Within r²SCAN+rVV10, CoNbTe$_{5}$ (Cmcm, #63) is found to have a magnetic moment of 0.0 Bohr magnetons per atom. SrCa$_{26}$F$_{54}$ (Fm-3m, #225) was studied in r²SCAN, where its magnetic moment equals 0.0 Bohr magnetons per atom. Within G0W0 from r²SCAN, CaInBr3 (Cmcm) (gap: G0W0) is found to have a calculated E$_{g}$^dir (G0W0, no excitonic effects) of 5.23 eV. LaWN$_{3}$ (lanthanum tungsten nitride) (C2/c, #15) was studied in HSE06, where its calculated direct band gap equals 3.44 eV. Experimentally, LaWN3 (R3c) has a smallest direct gap of 2.2 eV (powder). SrIn$_{2}$O$_{4}$ (strontium indate) (Pnma, #62) was studied in derived from HSE06, and from the study of doping limits (r²SCAN, against HSE06's band edges), where its width of the Fermi-level window between the doping limits equals 3.11 eV. Within r²SCAN+rVV10, K$_{2}$HgSnSe$_{4}$ (I-42m, #121) is found to have an incompressibility of 26 GPa. Within r²SCAN, Ca5Rh2Hg (I4/mcm) is found to have an E$_{surf}$ for the lowest-energy termination of the most easily formed face of 0.38 J/m2 and a Φ (lowest-energy face, lowest-energy termination) of 2.78 eV. Within r²SCAN with spin-orbit coupling, BeGeAs$_{2}$ (I-42d, #122) (temperature: 300, doping: 20) is found to have a transport effective mass of electrons for n = 10²⁰ cm⁻³ at room temperature of 0.43 m_e, a power factor S²σ at optimal electron doping at room temperature for a relaxation time of 10 fs of 4.8 μW/(cm K²), a best-axis power factor S²σ at optimal electron doping at room temperature for a relaxation time of 10 fs of 5.7 μW/(cm K²), a transport effective mass of holes for p = 10²⁰ cm⁻³ at room temperature of 0.39 m_e, a maximum p-type power factor at room temperature (τ = 10 fs) of 6.6 μW/(cm K²) and a maximum p-type power factor along the best axis at room temperature (τ = 10 fs) of 6.7 μW/(cm K²).